Computed values

Task: estimate the r2SCAN-L result for La2AgAuO4 (P-1, triclinic) (+2% uniaxial strain along [010], other dimensions held).
Answer: calculated minimum vertical band gap 2.059 eV

Task: estimate the DFT (r2SCAN) result for Ga2Se2Te (I41md) (-1% biaxial strain in the (100) plane).
Answer: calculated minimum vertical band gap 2.153 eV

Q: What does B1WC give for ordered Ga0.5In0.5P0.5As0.5 (Pmm2, orthorhombic)?
A: The calculated minimum vertical band gap is 1.105 eV.

Task: estimate the DFT (r2SCAN) result for Sr3CaHg4O8 (Pm).
Answer: calculated minimum vertical band gap 0.769 eV

Task: estimate the DFT-LDA result for ordered Ga0.875Al0.125Te0.375Se0.625 (P3m1, trigonal) (at 4 GPa).
Answer: calculated minimum vertical band gap 0.431 eV

Task: estimate the MS2 result for Ag3VSSe3 (R3m, rhombohedral).
Answer: calculated minimum vertical band gap 1.018 eV

Task: estimate the TPSS result for Al2B4As3PSb2 (Cm, monoclinic).
Answer: calculated minimum vertical band gap 0.600 eV

Q: What does hybrid DFT (HSE06) give for 1T-HfS2 (P-3m1, trigonal)?
A: The calculated minimum vertical band gap is 2.772 eV.

Task: estimate the PBE0 result for PbScAuSe3 (P21/m, monoclinic).
Answer: calculated minimum vertical band gap 1.561 eV

Q: What does r2SCAN+D3(BJ) give for HfGeSeTe3 (Cmc21, orthorhombic)?
A: The calculated minimum vertical band gap is 0.801 eV.

Q: What does evGW0@r2SCAN give for Ba2SBr2 (R-3m, rhombohedral) (on the lattice of Pb2SBr2)?
A: The calculated minimum vertical band gap is 4.909 eV.

Q: What does DFT (r2SCAN) give for ordered Zr0.5Ti0.5O2 (Pmmm, orthorhombic)?
A: The calculated minimum vertical band gap is 2.281 eV.
Experimentally, Zr0.5Ti0.5O2 (alloy, Pbcn) has a band gap of 3.65 eV (diffuse reflectance at room temperature).

Q: What does DFT (PBEsol) give for Rb2K2AuBr2Cl (P2/m, monoclinic)?
A: The calculated minimum vertical band gap is 3.205 eV.

Task: estimate the evGW0@r2SCAN result for C8H2Cl4O4 (C2/m, monoclinic) (at 1.5 GPa).
Answer: calculated minimum vertical band gap 6.061 eV

Q: What does DD-r2SCANH give for RbNa2Tl3I6 (C2/m)?
A: The calculated minimum vertical band gap is 4.436 eV.

Task: estimate the hybrid DFT (HSE06) result for ordered YSc0.5Al0.5N2 (C2/m, monoclinic).
Answer: calculated minimum vertical band gap 2.339 eV

Q: What does GLLB-SC give for ordered Mg0.25Zn0.75Se0.25S0.25Te0.5 (Cm, monoclinic)?
A: The calculated minimum vertical band gap is 2.219 eV.

Q: What does GLLB-SC give for AgHF2 (P63/mmc, hexagonal) (+0.8% biaxial strain in the (0001) plane)?
A: The calculated minimum vertical band gap is 4.755 eV.

Q: What does HSE06+D3 give for CS14 (R-3m, rhombohedral) (at 1.5 GPa)?
A: The calculated minimum vertical band gap is 3.545 eV.

Q: What does hybrid DFT (HSE06) give for PbZn4S3Se2 (Imm2, orthorhombic)?
A: The calculated minimum vertical band gap is 2.276 eV.

Q: What does hybrid DFT (HSE06) give for NiTl2F6 (P-3m1, trigonal)?
A: The calculated minimum vertical band gap is 2.010 eV.

Task: estimate the DFT (PBEsol) result for Ba2GaSe4 (P21/c, monoclinic).
Answer: calculated minimum vertical band gap 0.987 eV
Experimentally, it has a band gap of 1.63 eV (UV/vis/NIR diffuse reflectance).

Task: estimate the hybrid DFT (HSE06) result for CdI2-type ZrSe2.
Answer: calculated minimum vertical band gap 1.817 eV
Experiment gives ZrSe2 (P-3m1) a smallest direct gap of 1.61 eV.

Task: estimate the GW (G₀W₀@r2SCAN) result for Pb3Zn2S2Te3 (Cm).
Answer: calculated minimum vertical band gap 1.215 eV

Task: estimate the DFT-LDA result for C5H4Cl2OS2 (C2/c).
Answer: calculated minimum vertical band gap 2.929 eV

Task: estimate the r2SCAN+D3(BJ) result for Ge5S4Se6 (P3m1) (remark: doubtful: the gap is so narrow that the bands may be crossed or inverted).
Answer: calculated minimum vertical band gap 0.634 eV

Task: estimate the hybrid DFT (HSE06) result for H2Ca2O3 (P-3m1) (+1.6% uniaxial strain along [11-20], other dimensions held).
Answer: calculated minimum vertical band gap 5.530 eV and median energy of optical transitions 11.63 eV

Q: What does MN12-SX give for Hf4Pd4TlInSb2 (I-4)?
A: The calculated minimum vertical band gap is 0.660 eV.

Task: estimate the GLLB-SC result for stannite Ag2ZnSnS4.
Answer: calculated minimum vertical band gap 1.305 eV

Task: estimate the WC result for ZrO2 (P42/nmc) (+2.25% shear strain between [001] and [110]).
Answer: calculated minimum vertical band gap 4.008 eV
Measurements on ZrO2 (tetragonal, P42/nmc) find a smallest direct gap of 5.87 eV (film, nanostructure, 5 nm layers in Al2O3 nanolaminate, Al2O3 absorption subtracted, optical transmission and reflection).

Task: estimate the DFT (PBEsol) result for Pb3Zn2S4Se (R3m) (on the lattice of Pb3Cd2S4Se).
Answer: calculated minimum vertical band gap 0.583 eV

Q: What does DFT (r2SCAN) give for BeHg3S4 (P-43m, cubic) (at 2 GPa)?
A: The calculated minimum vertical band gap is 0.991 eV.